When Sr2ZrO2Te2 [I4/mmm, #139] is calculated with LDA, the extinction coefficient at 193 nm is 2.057.

When La2CoGa8 intermetallic [P4/mmm, #123] (-1% uniaxial strain along [100]) is calculated with r2SCAN, the electronic density of states near the Fermi level (within about 0.4 eV) is 0.377 states/eV per atom, the E(ε) − E(0) is 1.044 meV per atom and the σ_uniaxial (tensile > 0) is -1.503 GPa.

Experimentally, unstrained ZnSe (cubic, F-43m) has a static permittivity of 9.1 (300 K). We ran PBEsol on zinc monoselenide (ZnSe) [P6_3mc, #186] (-2.4% uniaxial strain along [11-20], other dimensions held) (remark: doubtful) and found that its static k value is 9.9.

We ran PBEsol+DMFT on MgFePd6 intermetallic [P4/mmm, #123] (-2% biaxial strain in the (001) plane) and found that its calculated energy gap is 0.00 eV.

We ran PET-OMat-S (machine-learned potential) on KNi2IO6 [R3, #146] (remark: not the ground state; without LO-TO splitting) and found that its ω_max(Γ) is 685 1/cm.

When La2C2N4O [C2/c, #15] is calculated with PBEsol, the me* is 1.26 m_e.

We ran HSE12s on yttrium cobalt phosphide (YCo2P2) [I4/mmm, #139] and found that its electronic density of states near the Fermi level (within about 0.2 eV) is 0.282 states/eV per atom, its spin polarization ratio near the Fermi energy is -46.21 % and its maximum local spin moment is 1.441 μB.

We ran LAK on MnP-type nickel monosilicide [Pnma, #62] (+3.6% shear strain between [001] and [100]) and found that its electronic density of states near the Fermi level (within about 0.2 eV) is 0.264 states/eV per atom.

We ran SCAN on hafnium niobium fluoride (HfNbF6) [Fm-3m, #225] (remark: doubtful: a missing or small moment may come from starting with too little spin, or none) and found that its electronic density of states near the Fermi level (within about 0.2 eV) is 1.334 states/eV per atom.

Experiment gives ZnIn2Se4 (phase not stated) a band gap of 1.82 eV (one of three discrepant reported values). When zinc indium selenide (ZnIn2Se4) [R3m, #160] is calculated with revPBE0, the calculated energy gap is 1.44 eV.

We ran PET-MAD-S 1.6 (machine-learned potential) on MgCu7S5Se3 [P3m1, #156] (+1.5% biaxial strain in the (0001) plane) and found that its E(ε) − E(0) is 2.947 meV per atom and its mean in-plane normal stress in the tension-positive convention is 1.639 GPa.

When yttrium scandium aluminum nitride (YSc3AlN5) [Imm2, #44] is calculated with evGW0@PBEsol, the calculated smallest valence-to-conduction band gap at the same k-point is 1.641 eV and the median energy of optical transitions is 6.285 eV.

When Nb2Se3 [P21/m] (+3.6% biaxial strain in the (100) plane) is calculated with TM, the electronic density of states near the Fermi level (within about 0.2 eV) is 0.539 states/eV per atom.

When Sc3Ti3FeBiSb [P-6] is calculated with r2SCAN, the electronic density of states near the Fermi level (within about 0.4 eV) is 0.702 states/eV per atom, the spin polarization ratio near the Fermi energy is 25.49 % and the maximum local spin moment is 2.243 μB.

We ran r2SCAN on Ba6Re2N6O [R-3] (-1.6% biaxial strain in the (0001) plane) and found that its electronic density of states near the Fermi level (within about 0.4 eV) is 0.467 states/eV per atom, its spin polarization ratio near the Fermi energy is -10.05 % and its maximum local spin moment is 0.039 μB.

We ran HSE06 on ordered Hg0.4Zn0.6S [R3m, #160] (-2% uniaxial strain along [1-100]) and found that its lattice parameter along the a axis is 3.910 angstrom, its c is 49.36 angstrom, its theoretical density is 5.693 g/cm3, its average nearest-neighbor distance is 2.383 angstrom, its shortest center-to-vertex distance in the S coordination polyhedron is 2.332 angstrom and its d_max from S to its first coordination shell is 2.530 angstrom.

Experimentally, MoN (P63mc) at ambient pressure has a volume of 10.01 Å³/atom (diffraction). When δ-molybdenum mononitride [P6_3mc, #186] (at 5 GPa) is calculated with PBEsol, the average volume per atom is 9.7 Å3/atom.

When barium gadolinium rhenium oxide (Ba2GdReO6) [Fm-3m, #225] is calculated with PBE+U, the net spin moment is 0.90 Bohr magnetons per atom.

We ran HSE06+D3 on titanium tin platinum sulfide (TiSnPtS6) [R3, #146] (+1% biaxial strain in the (0001) plane) and found that its lattice parameter along the a axis is 6.155 angstrom, its c is 17.50 angstrom, its theoretical density is 4.807 g/cm3, its average nearest-neighbor distance is 2.408 angstrom, its shortest center-to-vertex distance in the Sn coordination polyhedron is 2.544 angstrom and its d_max from Sn to its first coordination shell is 2.555 angstrom.

When Al3BN2Sb2 [Pm] is calculated with HSE06+D3(BJ), the E_f is -0.31 eV per atom.

We ran DD-r2SCANH on C6H10INO2 [P-1, #2] and found that its calculated smallest valence-to-conduction band gap at the same k-point is 6.674 eV.

When Mo2VSe2Te4 [P3m1, #156] is calculated with vdW-DF2, the net spin moment is 0.12 Bohr magnetons per atom.

We ran PET-MAD-S 1.6 (machine-learned potential) on YNaGe2S4 [P2/m, #10] and found that its GH is 38.70 GPa, its Young's modulus (Voigt–Reuss–Hill average) is 96.38 GPa, its Hill-averaged Poisson ratio is 0.245, its aggregate compressional wave velocity VP is 5.526 km/s, its polycrystalline transverse sound velocity is 3.210 km/s and its Debye temperature from elastic wave velocities is 382.5 K.

We ran PBEsol on potassium indium sulfide (KInS2) [Pccn, #56] (on the lattice of AgInS2) (remark: doubtful: a control may not isolate what it is meant to, or may not be quite as described) and found that its calculated energy gap is 1.49 eV.

When cadmium hafnium tin oxide (Cd4Hf3SnO12) [P-1, #2] (-1.5% uniaxial strain along [001]) is calculated with r2SCAN, the lattice parameter along the a axis is 5.515 angstrom, the cell length b is 5.674 angstrom, the c is 7.829 angstrom, the theoretical density is 8.783 g/cm3, the average nearest-neighbor distance is 2.107 angstrom and the shortest center-to-vertex distance in the O coordination polyhedron is 2.062 angstrom.

When Ti3GaC [Pm-3m] is calculated with PBEsol, the electronic density of states near the Fermi level (within about 0.2 eV) is 0.604 states/eV per atom.

When gallium germanide (Ga3Ge2) [R-3m, #166] (on the lattice of Ga3Sn2) is calculated with HSE06, the electronic density of states near the Fermi level (within about 0.2 eV) is 0.416 states/eV per atom.

When Ga6SeTe8 [P3m1, #156] (on the lattice of Sb6SeTe8) is calculated with r2SCAN+rVV10, the electronic density of states near the Fermi level (within about 0.4 eV) is 0.404 states/eV per atom.

When barium gallium oxide (Ba3Ga2O6) [I4/mmm, #139] is calculated with HSE06, the me* is 0.39 m_e.

When C13H6F3I2N [P2_12_12_1, #19] (at 6 GPa) is calculated with mTASK, the calculated smallest valence-to-conduction band gap at the same k-point is 2.358 eV.

When Sc4RhNi2Zn [R-3m] is calculated with HSE06, the calculated energy gap is 0.00 eV.

When Na2O (Fm-3m) is measured, the volume is 14.25 Å³/atom (diffraction). When sodium monoxide (Na2O) [P6_3/mmc, #194] is calculated with HSE06 (remark: doubtful: it relaxed to a cell whose proportions differ from the given one's by over 8%), the average volume per atom is 24.9 Å3/atom.